Calculated properties

According to r²SCAN, BaSrAuGe2Si(111) (No. 69) (top layer AuGe, then BaSr) has a work function of 3.04 eV.
According to r²SCAN, a (10-10)-oriented surface of NiNb4S8 (nickel niobium sulfide) (No. 194) (top layer 2 Nb, then 4 S) has a work function of 4.16 eV.
At the r²SCAN level, B2 TmTl(111) (top layer Tl, then Tm) shows a work function of 4.11 eV.
According to r²SCAN, the (0001) surface of NdAuSb (P63/mmc) (ending in Nd over Au) has a work function of 2.96 eV.
At the r²SCAN level, a (001)-oriented surface of SrPdGe3 (strontium palladium germanide) (No. 107) (top layer half a layer of Sr, then Ge) shows a work function of 2.67 eV.
At the r²SCAN level, the (101) surface of Rh2TiAl (I4/mmm) (ending in half a plane of Rh over Al) shows a work function of 4.60 eV.
At the r²SCAN level, intermetallic PtHg2(100) (No. 123) (top layer half a layer of Hg, then PtHg) shows a work function of 4.36 eV.
At the r²SCAN level, intermetallic YbNi5(10-11) (No. 191) (top layer half a layer of Ni, then YbNi2) shows a work function of 3.89 eV.
According to r²SCAN, a (0001)-oriented surface of Yb3AuIn3Ge2 (ytterbium gold indium germanide) (No. 189) (top layer In3Ge2, then Yb3Au) has a work function of 4.65 eV.
According to r²SCAN, the (10-10) surface of ω-Zr (P6/mmm) (ending in half a plane of Zr over Zr) has a work function of 3.77 eV. Measurements on Zr (P63/mmc) find a work function of 4.05 eV (photoelectric measurement).
According to r²SCAN, a (10-11)-oriented surface of Ba3Rh2RuO9 (barium rhodium ruthenium oxide) (No. 160) (top layer Ba, then O, 2 O and Rh) has a work function of 3.89 eV.
At the r²SCAN level, a (101)-oriented surface of YScSb (yttrium scandium antimonide) (No. 129) (top layer Y, then Y) shows a work function of 3.17 eV.
At the r²SCAN+rVV10 level, the (10-11) surface of Ba3YMnS6 (R-3c) (ending in S over Ba) shows a work function of 4.25 eV.
According to r²SCAN, intermetallic Ti2Co(100) (No. 227) (top layer Ti, then 2 Co) has a work function of 3.72 eV.
According to r²SCAN, MgZn2-type SmOs2(10-11) (top layer SmOs, then Sm) has a work function of 2.83 eV.
According to r²SCAN, the (10-10) surface of Pd25Ge9 (P-3) (ending in Pd over 2 Pd) has a work function of 4.80 eV.
At the r²SCAN level, the (001) surface of FeCo2Ge2 (Pmma) (ending in Ge over Co) shows a work function of 4.75 eV.
At the r²SCAN level, a (0001)-oriented surface of TiCrC (titanium chromium carbide) (No. 189) (top layer Ti3C, then Cr3C2) shows a work function of 3.61 eV.
According to r²SCAN, a (10-11)-oriented surface of ZnTi3N2 (zinc titanium nitride) (No. 194) (top layer Zn (out of ZnN), then Ti, Ti, N (out of ZnN), Ti, N, ZnN and Ti) has a work function of 3.48 eV.
At the r²SCAN level, the (100) surface of B2 WMo (Pm-3m) (ending in W over Mo) shows a work function of 4.06 eV.
At the r²SCAN level, a (110)-oriented surface of TaNiB (tantalum nickel boride) (No. 63) (top layer Ta, then Ni) shows a work function of 3.98 eV.
According to r²SCAN, intermetallic CoPd3(100) (No. 123) (top layer half a layer of Pd, then CoPd) has a work function of 4.61 eV.
According to r²SCAN, the (110) surface of SmCu4Ag (F-43m) (ending in half a plane of Cu over SmCu2Ag) has a work function of 3.78 eV.
At the r²SCAN level, a (110)-oriented surface of Pd3S (palladium sulfide) (No. 63) (top layer Pd, then S, Pd and 2 Pd) shows a work function of 4.79 eV.